DFT results

Crystal & Symmetry & Case & experiment & Method & Remark & Result \\
\hline
TaLi$_2$O$_3$ & Immm & - & - & DFT (r2SCAN) & - & elongation of the Wulff shape 1.31; equilibrium crystal shape (ECS) flatness 1.04; Wulff area fraction of the main facet family 32 %; average surface energy γ$_{avg}$ of the Wulff particle 1.087 J m-2; ΔE$_f$ (5 nm particle) -2.486 eV atom⁻¹; sphericity of the Wulff shape 0.89 \\
Mo$_7$SiS$_{16}$ & Cm & - & - & r2SCAN+D4 & - & formation enthalpy -0.82 eV atom⁻¹ \\
Ho3ZnN & Pnma & - & - & hybrid DFT (HSE06) & 4f levels left out & calculated bandgap energy 0.00 eV \\
α-PdBi2 & C2/m & (401) surface & - & DFT (r2SCAN) & - & surface energy σ 0.40 J m-2 \\
BaSn$_2$O$_4$H$_2$ & P2$_1$/m & - & BaSn2O4H2 (P21): volume = 16.62 Å³/atom (diffraction) & r2SCAN+rVV10 & - & mean atomic volume 16.3 Å^3/atom \\
YRbO$_2$ & R$\bar{3}$m & - & - & an estimate of Ce³⁺'s light (r2SCAN+U ΔSCF and a learned potential's force constants) & - & estimated Stokes shift for trivalent cerium 0.34 eV; estimated spectral width of each of the two luminescence bands of trivalent cerium at 300 K 253 meV \\
Zn$_{16}$Si$_{16}$Sb$_{31}$P(30$\bar{1}$) slab & C2 & - & - & DFT (r2SCAN) & may be polar & surface energy σ 0.65 J m-2 \\
Ta2V3C4 & C2/m & - & - & DFT (r2SCAN) & - & theoretical density 9.61 g/cm3; energy relative to competing phases 26 meV atom⁻¹; E$_{coh}$ 7.37 eV atom⁻¹; density of states at the Fermi level 0.44 per eV per atom \\
Bi$_3$LaS$_6$ & P2$_1$/m & - & - & G0W0 with spin-orbit coupling & - & calculated bandgap energy 1.41 eV \\
Ru$_3$CoCa$_2$B$_4$ & C2 & - & - & DFT (r2SCAN) & - & mean atomic volume 13.8 Å^3/atom \\
Mn$_3$MgO$_4$ & Pm$\bar{3}$m & - & - & r2SCAN+U & - & theoretical density 4.95 g/cm3; energy relative to competing phases 26 meV atom⁻¹ \\
ZnCaSi$_2$P$_4$ & I$\bar{4}$ & - & - & hybrid DFT (HSE06) & - & calculated direct band gap 1.84 eV; theoretical density 2.78 g/cm3; energy relative to competing phases 144 meV atom⁻¹ \\
InBa$_2$ & Pnma & - & - & DFT (r2SCAN) & - & theoretical density 4.82 g/cm3; energy relative to competing phases 9 meV atom⁻¹; E$_{coh}$ 2.58 eV atom⁻¹; density of states at the Fermi level 1.27 per eV per atom \\
Ti3P & P42/n & - & - & DFT (r2SCAN) & - & mean atomic volume 15.4 Å^3/atom \\
CaSr$_4$O$_5$ & I4/m & - & - & DFT (r2SCAN) & - & shear modulus G 63 GPa; E 155 GPa \\
L21 GaTiNi$_2$ & - & - & volume = 12.71 Å³/atom (diffraction) & DFT-PBEsol & - & mean atomic volume 12.3 Å^3/atom \\
ruthenium monoboride (RuB) & P$\bar{6}$m2 & - & - & r2SCAN+rVV10 & - & theoretical density 9.29 g/cm3; energy relative to competing phases -58 meV atom⁻¹; E$_{coh}$ 6.85 eV atom⁻¹; density of states at the Fermi level 0.25 per eV per atom \\
Zr$_5$HfN$_5$ & C2/m & Cu at infinite dilution & - & DFT (r2SCAN) & - & dissolution energy of copper 2.07 eV; enthalpy of dissolution per Cu atom at saturation 2.47 eV; misfit volume of Cu 12.5 Å^3; enthalpy of solution at saturation relative to that from the pure element 0.41 eV \\
Dy2Ni2Cu & Immm & (001) surface, no spin & - & DFT (r2SCAN) & - & E$_{vac}$ − E$_F$ 2.75 eV \\
CuYTe$_2$ & P2/m & - & - & r2SCAN+rVV10 & - & theoretical density 6.14 g/cm3; energy relative to competing phases 23 meV atom⁻¹; E$_{coh}$ 4.41 eV atom⁻¹ \\
Zr$_7$O$_8$N$_4$ & P1 & H interstitial & - & DFT (r2SCAN) & may include the filling of a band & binding energy of a single interstitial H atom -1.58 eV \\
NH$_4$PbBr$_3$ & Pnma & - & - & r2SCAN+rVV10 & - & theoretical density 4.52 g/cm3; energy relative to competing phases 8 meV atom⁻¹; E$_{coh}$ 3.15 eV atom⁻¹ \\
Bi$_8$Ni$_8$YPr$_7$ & F$\bar{4}$3m & - & - & hybrid DFT (HSE06) & - & mean atomic volume 24.0 Å^3/atom \\
SnSrTeO$_6$ & P312 & - & - & DFT (r2SCAN) & - & bulk modulus 99 GPa \\